How well do first-principles methods describe LiPF6 (R-3)?

Lattice constant a
- calculated, DFT (PBEsol): 4.915 Å
- calculated, DFT (PBE): 5.066 Å
- calculated, DFT (r2SCAN): 4.789 Å
- expt.: 4.932 Å (single crystal, single-crystal XRD)